A-La₂O₃, +3% biaxial strain parallel to (0001)
functional: GW (G0W0 from PBE)
theoretical direct gap Eg,dir: 5.669 eV
measured: La2O3 (C-form, Ia-3): optical gap 5.6 eV (film, onset of strong absorption, UV absorption edge)

ordered In₀.₂₅Ga₀.₂₅Al₀.₅N (P4̄m2)
functional: LDA
theoretical direct gap Eg,dir: 1.909 eV

rhombohedral perovskite LaAlO₃, +2% biaxial (0001) strain at constant perpendicular cell length
functional: PBE
theoretical direct gap Eg,dir: 3.972 eV
measured: unstrained LaAlO3 (perovskite, R-3c): band gap 5.6 eV

InTe (P6₃/mmc)
functional: PBE+D4+SOC
remark: doubtful: the gap is so narrow that the bands may be crossed or inverted
theoretical direct gap Eg,dir: 0.231 eV
measured: InTe (P63/mmc): band gap 1.8 eV (film, 2 layers, scanning tunnelling spectroscopy)

KLiTe (P4/nmm)
functional: GW (G0W0 from PBE)
theoretical direct gap Eg,dir: 3.926 eV

Ga₂O₃ (C2/c), lattice parameters set to Al₂O₃ values
functional: PBEsol
theoretical direct gap Eg,dir: 2.759 eV
measured: unstrained Ga2O3 (β, monoclinic, C2/m): smallest direct gap 4.76 eV

Ba₃SrTa₂O₉ (P3̄m1), -4.5% biaxial strain parallel to (0001)
functional: HSE06@PBE
theoretical direct gap Eg,dir: 5.053 eV

w-BN, uniaxial [112̄0] strain of -2%
functional: HSE06@PBE
theoretical direct gap Eg,dir: 9.891 eV
measured: BN (hexagonal layered, P63/mmc): smallest direct gap 6.36 eV (film, 300 K, photocurrent excitation spectroscopy)

Ba2BiTaO6 (R-3)
functional: r²SCAN
theoretical direct gap Eg,dir: 2.932 eV
measured: Ba2BiTaO6 (R-3): band gap 3.2 eV (film, 40 nm, optical absorption)

BaCaYNbO₆ (F4̄3m)
functional: GW (G0W0 from PBE)
theoretical direct gap Eg,dir: 4.424 eV

SrAl₂ZrO₆ (P4/mmm)
functional: HSE06@PBE
theoretical direct gap Eg,dir: 4.307 eV

ordered GeS₀.₂₅Se₀.₅Te₀.₂₅ (Pm), +2.25% biaxial strain parallel to (001)
functional: HSE06
theoretical direct gap Eg,dir: 1.283 eV

Na3ScF2Cl4 (I4/mmm), on the lattice of Na3ScF2Br4
functional: PBE
theoretical direct gap Eg,dir: 4.021 eV

ideal beta-cristobalite SiO₂, uniaxial [001] strain of -2.4%
functional: LDA
theoretical direct gap Eg,dir: 5.207 eV
measured: unstrained SiO2 (P42/mnm): optical gap 8.75 eV (single crystal, 290 K, optical absorption threshold)

ordered HfSn₀.₅Si₀.₅O₄ (I4̄m2), -1.5% biaxial strain parallel to (001)
functional: PBE
theoretical direct gap Eg,dir: 3.421 eV

LaLuGa₂O₆ (I4̄2m)
functional: PBEsol
theoretical direct gap Eg,dir: 3.838 eV

Hf₃GeO₈ (P4̄m2), 12 GPa
functional: HSE03
theoretical direct gap Eg,dir: 2.458 eV

ordered Ga₀.₂Al₀.₈P (Imm2), uniaxial [010] strain of +0.5%
functional: LAK
theoretical direct gap Eg,dir: 2.366 eV

cubic BAs (F-43m), +1.12% shear strain between [001] and [110]
functional: GFN1-xTB (tight binding)
theoretical direct gap Eg,dir: 3.350 eV
measured: unstrained BAs (zinc blende, F-43m): smallest direct gap 4.12 eV (300 K, spectroscopic ellipsometry)

ordered ZnSn₀.₂₅Ge₀.₂₅Si₀.₅N₂ (P1)
functional: PBEsol
theoretical direct gap Eg,dir: 1.885 eV

LiInO2 (I41/amd), +3% biaxial strain in the (001) plane, other dimensions held
functional: PBEsol+D3(BJ)
theoretical direct gap Eg,dir: 2.151 eV

CaFCl (P4/nmm), +1.5% biaxial (001) strain at constant perpendicular cell length
functional: optB88-vdW
theoretical direct gap Eg,dir: 5.824 eV

LaNbO₄ (P2₁)
functional: r²SCAN
theoretical direct gap Eg,dir: 3.986 eV
measured: LaNbO4 (monoclinic fergusonite, C2/c): band gap 4.35 eV (powder, UV-vis diffuse reflectance)

Sn2NBr, sheet, +1.6% uniaxial strain in its plane, at right angles to a shortest lattice vector
functional: WC
theoretical direct gap Eg,dir: 0.759 eV

HfZrGe2O8 (I-4), +2% biaxial strain in the (100) plane
functional: HSE06@PBE
theoretical direct gap Eg,dir: 5.760 eV

ordered Cd₀.₇₅Zn₀.₂₅Se (P4̄3m)
functional: B3LYP
theoretical direct gap Eg,dir: 1.808 eV

Pb3CdTe4 (Imma)
functional: B3LYP
theoretical direct gap Eg,dir: 1.654 eV

ordered Ba₀.₅Sr₀.₅ZrO₃ (Fm3̄m), -2.4% biaxial strain parallel to (001)
functional: rev-vdW-DF2
theoretical direct gap Eg,dir: 3.352 eV

Si₂CGe (I4̄2d), +1% biaxial strain parallel to (001)
functional: PBE0@PBE
theoretical direct gap Eg,dir: 1.580 eV

Li2PdO2 (Immm)
functional: B3LYP+D3(BJ)
theoretical direct gap Eg,dir: 3.987 eV

Mg2SnSiN4 (I-4), +1% biaxial strain in the (001) plane
functional: HSE06@PBE
theoretical direct gap Eg,dir: 3.673 eV

InAl₂P₃ (I4̄m2)
functional: GW (G0W0 from PBE)
theoretical direct gap Eg,dir: 2.506 eV